Computed values

PbGeO2 (space group P4mm); rev-vdW-DF2; calculated Eg: 1.05 eV
Mg2SnGeN4 (space group Pc); GLLB-SC; hole conductivity effective mass (directional harmonic mean): 0.694 mₑ
Cs2FCl (space group R-3m), +2.4% (0001) biaxial strain; DFT-r2SCAN; unit cell dimension a: 4.647 Å; lattice parameter c: 22.31 Å; calculated density: 3.825 g/cm³; nearest-neighbor distance averaged over all atoms: 3.187 Å; minimum distance from Cl to its nearest neighbors: 3.446 Å; maximum first-shell bond length around chlorine: 3.446 Å
BaPbZr2O6 (barium lead zirconium oxide) (space group Amm2); DFT-PBEsol; calculated density: 7.106 g/cm³; nearest-neighbor distance averaged over all atoms: 2.161 Å; unit cell dimension a: 8.318 Å; unit-cell edge length b: 5.881 Å; lattice parameter c: 5.952 Å; average nearest-neighbor distance at the 6-coordinate Zr site: 2.094 Å
NaSrCrO3 (space group Cmce); PBE+U; volume: 15.8 Å^3/atom
YGaAl2N4 (yttrium gallium aluminum nitride) (space group C2/m), uniaxial strain ∥ [100]: +1%; LAK (remark: doubtful: the cells may differ in a second way, such as a distortion that only some of them made, so their differences needn't come from the stated change); volume: 10.4 Å^3/atom
BN (space group Fmm2), -2.4% (010) biaxial strain; r2SCAN+rVV10; volume: 8.4 Å^3/atom [lab value: unstrained BN (F-43m): volume = 5.91 Å³/atom (diffraction)]
BaSrO2 (space group R-3m), -1.5% biaxial strain in the (0001) plane; DFT-PBE; energy relative to the unstrained structure: 4.399 meV per atom; average of the two in-plane principal stresses (tension taken as positive): -2.296 GPa
GaSb3SeTe5 (space group Imm2), uniaxial strain ∥ [010]: +1%; DFT-PBEsol; maximum first-shell bond length around gallium: 3.095 Å; mean transverse strain ε_trans: -0.173 %
SnSi5C6 (space group P3m1), +1.5% (0001) biaxial strain; PBE+D3; electron band mass: 0.39 mₑ
LiGaBr4 (lithium gallium bromide), two-dimensional crystal; DFT-HSE06; electron affinity (EA): 4.59 eV
CdZnSe2 (space group R3m); DFT-PBE; calculated density: 5.234 g/cm³; nearest-neighbor distance averaged over all atoms: 2.534 Å; unit cell dimension a: 4.212 Å; lattice parameter c: 20.80 Å; average nearest-neighbor distance at the 4-coordinate Se site: 2.589 Å